Computed values

Q: What does DFT-LDA give for the neutral aluminum self-interstitial (Al(i)) in InGaAlP3 [P3m1] (24-atom cell) (remark: doubtful)?
A: The net spin magnetisation per cell is 0.001 μ_B and the largest single-site spin moment (m_max) is 0.000 μ_B.

Task: estimate the DFT (PBEsol) result for a neutral Li interstitial in BP [Imm2] (under -1.2% of biaxial strain in the (110) plane, 32-atom cell, B-rich) (remark: doubtful).
Answer: defect formation energy 1.92 eV

Task: estimate the r2SCAN+D3(BJ) result for diphosphorus triselenide (P2Se3) [P21/c].
Answer: theoretical minimum direct band gap 1.834 eV

Q: What does DFT (PBEsol) give for YSn3 (111) [Pm-3m] (10.6 Å film) (remark: doubtful)?
A: The D(E) averaged from about 0.2 eV below to about 0.2 eV above EF is 0.561 states/eV per atom.

Task: estimate the DFT (PBE) result for double perovskite strontium magnesium tungstate (100) [I4/m] (5.6 Å film).
Answer: theoretical Eg 2.79 eV
Measurements on bulk Sr2MgWO6 (I4/m) find an optical gap of 3.6 eV (at room temperature, from the onset of optical absorption).

Q: What does DFT-LDA give for cubic dititanium carbide (001) (6.4 Å film)?
A: The work function φ is 3.95 eV.

Q: What does DFT (PBE) give for AlPb3 [Pm-3m]?
A: The cell volume per atom is 29.0 Å³ per atom.

Q: What does r2SCAN meta-GGA give for CoCuAl [F-43m]?
A: The D(E) averaged from about 0.4 eV below to about 0.4 eV above EF is 1.027 states/eV per atom and the spin polarization ratio near the Fermi energy is -61.15 %.

Task: estimate the DFT (PBE) result for a neutral magnesium vacancy (V(Mg)) (4-fold site) in Mg2Sn3O8 [P63mc] (26-atom cell, from the pure elements).
Answer: defect formation energy 8.33 eV

Task: estimate the PBE+D3 result for the (010) surface of Au2O3 [Fdd2] (12.8 Å film) (remark: doubtful: it includes the strain energy of another functional's geometry).
Answer: surface energy γ 1.49 J/m2

Task: estimate the DFT-LDA result for zinc substituting for gallium (Zn(Ga)) in In2GaAlN4 [P21] (1 in 4) (remark: doubtful: it includes the strain energy of another functional's geometry).
Answer: substitutional energy 2.39 eV

Task: estimate the DFT-LDA result for InGaO3 [R3c].
Answer: CBM effective mass 0.16 m₀

Task: estimate the r2SCAN meta-GGA result for substitutional silver (Ag(Li)) in bcc lithium (1 in 54).
Answer: D(E) averaged from about 0.4 eV below to about 0.4 eV above EF 0.445 states/eV per atom

Task: estimate the PBE0@PBE result for sphalerite-type cadmium telluride (110) (6.9 Å film).
Answer: theoretical Eg 2.94 eV
Experiment gives bulk CdTe (zincblende, F-43m) a band gap of 1.43 eV (298 K).

Task: estimate the DFT (PBE) result for the (110) surface of MgSnS2 [P4/mmm] (11.2 Å film).
Answer: mean distance to the closest neighbouring atom 2.599 Å, slab thickness d between the centres of the outermost atoms 8.690 Å and smallest interatomic separation 2.496 Å

Task: estimate the DFT (PBE) result for NiAg3 (110) [P4/mmm] (4.0 Å film) (remark: doubtful: it includes the strain energy of another functional's geometry).
Answer: surface energy γ 1.02 J/m2

Task: estimate the r2SCAN meta-GGA result for Ag2AlInCl8 [P-1].
Answer: CBM effective mass 0.61 m₀

Q: What does HSE06 hybrid DFT give for GeSb2SeTe3 [R3m]?
A: The theoretical minimum direct band gap is 0.570 eV.

Task: estimate the PET-OMat-S (machine-learned potential) result for Hg2AsI [R3m].
Answer: E_f -0.12 eV atom⁻¹

Task: estimate the PW91 result for the (110) facet of tungsten (W) [Im-3m] (8.9 Å film).
Answer: D(E) averaged from about 0.2 eV below to about 0.2 eV above EF 0.702 states/eV per atom

Task: estimate the RPBE result for the (110) facet of aluminum antimonide (AlSb) [F-43m] (17.5 Å film).
Answer: CBM depth below vacuum 4.17 eV
Experiment gives the (110) surface of AlSb (F-43m) an electron affinity of 3.65 eV (single crystal, (110) face, photoelectric threshold minus gap).

Task: estimate the revTPSS result for a (110)-cut slab of mercury telluride (HgTe) (about 12 Å thick, with S for the outermost Te).
Answer: CBM depth below vacuum 5.02 eV

Task: estimate the r2SCAN meta-GGA result for aluminum substituting for germanium (Al(Ge)) (next to 3 Ge and 1 Si) in SnGeSi [P3m1] (1 in 12).
Answer: theoretical gap between the highest occupied and lowest unoccupied levels 0.000 eV

Q: What does DFT (PBE) give for Fe3Co2Ni (010) [Cmmm] (11.7 Å film)?
A: The theoretical Eg is 0.00 eV.